Sc3Zr2Ag (P4/mmm) / DFT (r2SCAN) / rigidity modulus: 33.7 GPa / tensile modulus: 87.7 GPa / Poisson ratio: 0.30 / ρ: 5.23 g/cm³ / B: 74.5 GPa / universal anisotropy index (5G_V/G_R + K_V/K_R − 6): 0.87
Zr4NiIr (I422) / DFT (r2SCAN) / mean Bader charge on zirconium atoms: 0.92 e / mean Bader charge on nickel atoms: -1.36 e / mean Bader charge on iridium atoms: -2.33 e
Cs2NaVCl6 (Fm-3m) / hybrid DFT (HSE06) / theoretical electronic band gap: 2.96 eV; vs experimental value: band gap = 2.64 eV (optical absorption)
MnSb2S4 (Pnma) / DFT (r2SCAN) / mean Bader charge on manganese atoms: 1.28 e / mean Bader charge on antimony atoms: 1.25 e / mean Bader charge on sulfur atoms: -0.95 e
RbBa2TaO5 (Immm) / DFT (r2SCAN) / formation enthalpy: -2.92 eV atom⁻¹
Ca2Pd4Ge3As (P-4m2) / DFT (r2SCAN) / bulk elastic modulus: 98 GPa
strontium orthostannate (Pbam) / DFT (r2SCAN) / V/N: 14.8 Å^3/atom
Ta2NbRh9 (P4/mmm) / DFT (r2SCAN) / V/N: 14.4 Å^3/atom
RbHoMgBr6 (P-31c) / r2SCAN+rVV10 / average electron effective mass: 2.30 mₑ
CrRuP2 (Cmc21) / DFT (r2SCAN) / NN Cr–P separation: 2.28 angstrom / NN Ru–P separation: 2.36 angstrom
Nb6O13 (C2/m) / DFT (r2SCAN) / Nb 4d PDOS at E_F (states/eV/Nb atom): 0.93 / O 2p PDOS at E_F (states/eV/O atom): 0.068
Bi2AlSe4Br (C2/m) / r2SCAN shifted to the HSE06 gap with spin–orbit coupling / theoretical optical absorption onset relative to E_g: 0.21 eV / direct absorption onset at α = 10 μm⁻¹: 2.08 eV / direct-transition absorption coefficient α(589 nm): 11 per μm / theoretical maximum power conversion efficiency of a 0.5 μm thick solar cell from direct absorption: 24.5 %
TlIn5S7 (P2_1/m) / DFT (r2SCAN) / hole eff. mass (7° from ab-plane normal): 0.47 mₑ / effective hole mass parallel to b: 0.49 mₑ / m_h* (7° from a): 1.3 mₑ
NiCu4Au5 (P4/mmm) / DFT (r2SCAN) / NN Ni–Au separation: 2.64 angstrom / NN Cu–Au separation: 2.68 angstrom
La[B(OH)4](SO4)·H2O (P-1) / r2SCAN+rVV10 / electron occupation of the 5d subshell per lanthanum atom: 1.1 / occupied La 5d band center relative to the valence band maximum: -3.29 eV / electron occupation of the 4f subshell per lanthanum atom: 0.2 / occupied La 4f band center relative to the valence band maximum: -2.20 eV / electron occupation of the 1s subshell per hydrogen atom: 0.4 / occupied H 1s band center relative to the valence band maximum: -6.23 eV
SrInAs (P3m1) / r2SCAN+rVV10 / mean Sr Bader volume: 21.3 Å^3 / mean In Bader volume: 32.7 Å^3 / mean As Bader volume: 35.0 Å^3